optB88-vdW predicts that the (001) surface of Ta2WGe3Si3 (C2) (13.2 Å film) has a calculated band gap Eg of 0.00 eV.
HSE06 predicts that the Lu_La defect in LaGa₂Al₂ (I4/mmm) (1/9 substitution) (remark: doubtful: it includes the strain energy of another functional's geometry) has an energy of substitution of 1.27 eV.
MACE-MPA-0 (machine-learned potential) gives the Fe_Zn defect in wurtzite zinc telluride (1/18 substitution) an energy of substitution of 1.61 eV.
LDA gives the (010) surface of Ag₂SnSe₂Te (Cmc2₁) (11.3 Å thick film) (remark: doubtful: it includes the strain energy of another functional's geometry) a surface energy per unit area of 0.30 J/m2.
GAM gives the (11-20) surface of PtAu₂ (P-3m1) (5.7 Å thick film) a calculated band gap Eg of 0.00 eV.
HSE06 gives the P_C defect (site 1 of 4) in ordered Ge₁.₇₅Si₁.₂₅C (P1) (1/8 substitution) (remark: doubtful: it includes the strain energy of another functional's geometry) an energy of substitution of -1.23 eV.
HISS gives Zn2Si33C35 (R3) (far pair) a calculated largest gap near EF of 2.062 eV, a total spin moment per cell of 4 Bohr magnetons and a largest atomic spin magnetic moment of 0.316 Bohr magnetons.
r²SCAN+rVV10 predicts that the v_Ca⁰ defect (site 1 of 3) in Ca₅MnSe₆ (C2/m) (supercell of 36 atoms) has a total spin moment per cell of 13 Bohr magnetons and a largest atomic spin magnetic moment of 4.457 Bohr magnetons.
HSE06+D3 predicts that AlSiS3 (P-31m) has a bulk modulus B0 of 35 GPa.
LDA predicts that the W_V defect in ZrVAg (P4/nmm) (1/8 substitution) has a density of electronic states g(E) within roughly 0.4 eV on either side of the Fermi level of 0.884 states/eV per atom.
EV93 predicts that CuPdBiSe3 (P212121) has a calculated band gap Eg of 0.47 eV.
PBEsol gives the Hᵢ⁰ defect in Ca₄La₂As₃O₂ (I4/mmm) (supercell of 44 atoms) (remark: doubtful) a density of electronic states g(E) within roughly 0.4 eV on either side of the Fermi level of 0.216 states/eV per atom.
r2SCAN gives the Si_C defect in Hf₃NbCN₂ (I4mm) (1/5 substitution) (remark: doubtful) an energy of substitution of 4.22 eV.
PBEsol gives Cs₂TeCl₄I₂ (I4/mmm) a minimum optical phonon frequency ω_min at the Γ point (imaginary modes negative) of 10.94 1/cm.
r²SCAN+D3(BJ)-ATM predicts that a 2D slab of HfVS₂Se₂ (Cm) (2L) has a density of electronic states g(E) within roughly 0.2 eV on either side of the Fermi level of 0.262 states/eV per atom, a spin polarization near EF of 66.25 % and a largest atomic spin magnetic moment of 1.351 Bohr magnetons.
rVV10 gives a neutral V interstitial in VSnPtS6 (Cm) (27-atom cell) a greatest distance moved by any host atom of 0.435 angstrom.
r2SCAN predicts that Cl substituting for Se in a sheet of PtSe2 (12.5% Cl) has a thickness excluding van der Waals radii of 2.666 angstrom, a mean dopant-site bond length (CN = 3) of 2.580 angstrom and an areal strain based on area per atom of -0.560 %.
LDA predicts that InGa₄NAs₄ (Cm) has a calculated occupied-unoccupied gap of 0.000 eV.
TM predicts that Te substituting for P in AgIn3P2Se2 (P-4m2) (1 in 8) (remark: doubtful: it includes the strain energy of another functional's geometry) has an energy of substitution of 0.72 eV.
HSE06 predicts that the (100) surface of TiCoGe₂ (P4/nmm) (9.2 Å thick film) has a work function φ of 4.47 eV.
HSE03 gives TiV₃ (Fm-3m) a density of electronic states g(E) within roughly 0.4 eV on either side of the Fermi level of 1.464 states/eV per atom.
r2SCAN predicts that the S_O defect in Cs₄RuO₄ (I4/m) (1/16 substitution) (remark: not the ground state) has a calculated largest gap near EF of 0.627 eV and a calculated occupied-unoccupied gap of 0.627 eV.
PET-OMat-S+D3(BJ) (machine-learned potential) gives ordered Ga₀.₅Al₀.₂₅In₀.₂₅Te₀.₃₇₅Se₀.₁₂₅S₀.₅ (Cm) a mean atomic volume of 26.0 Å³/atom.
r²SCAN+rVV10 gives ZnWO₄ (zinc tungsten oxide) (P2₁/c) a mean atomic volume of 11.0 Å³/atom. In experiments on ZnWO4 (P2/c), the volume is 11.03 Å³/atom (diffraction).